ScGaN2 [P3m1], external pressure of 3 GPa; MACE-MPA-0 (machine-learned potential); average volume per atom: 13 Å³ per atom
SnGeC6 [P-42m]; GGA-PBE; average volume per atom: 10 Å³ per atom
Sr2CuCoO6 [P4/mmm], -2% [100] uniaxial strain; GGA-PBEsol; average volume per atom: 11 Å³ per atom
NbWMo2S8 [Cm], at 4.5 GPa; GFN1-xTB (tight binding); average volume per atom: 16 Å³ per atom
BN [P-6m2]; rev-vdW-DF2; average volume per atom: 6 Å³ per atom [expt.: BN (F-43m): volume = 5.91 Å³/atom (diffraction)]
zinc-blende AlSb; r2SCAN+D3(BJ); average volume per atom: 29 Å³ per atom [expt.: volume = 28.86 Å³/atom (diffraction)]
Ti3Mo3Co7 [R3m], +1.5% biaxial strain in the (11-20) plane; GGA-PBEsol; average volume per atom: 13 Å³ per atom
Pb2InTaO6 [P4/mmm]; vdW-DF-cx; average volume per atom: 14 Å³ per atom
Zr2HfTaGe4 [Pmmm], +1% biaxial strain in the (010) plane; PET-OMAD-S (machine-learned potential); average volume per atom: 18 Å³ per atom
YAlN2 [R-3m]; PET-MAD-S 1.6 (machine-learned potential); average volume per atom: 11 Å³ per atom
GaB3N2P2 [Imm2], -0.8% biaxial strain in the (010) plane; MACE-MPA-0+D3(BJ) (machine-learned potential) (remark: doubtful: it relaxed to a cell whose proportions differ from the given one's by over 8%); average volume per atom: 13 Å³ per atom
KLaTi2O6 [Amm2], (001) in-plane biaxial strain of +1%; PET-OMAD-S (machine-learned potential); average volume per atom: 12 Å³ per atom
YAg3Si2 [P6/mmm]; PET-OMat-S (machine-learned potential); average volume per atom: 19 Å³ per atom
Ba2ScTaO6 [Amm2]; GGA-PBE; average volume per atom: 15 Å³ per atom
SiGe3 [P3m1], (0001) in-plane biaxial strain of +1%; Tersoff (force field); average volume per atom: 22 Å³ per atom
Al2TeSe [P4/mmm]; TPSS; average volume per atom: 21 Å³ per atom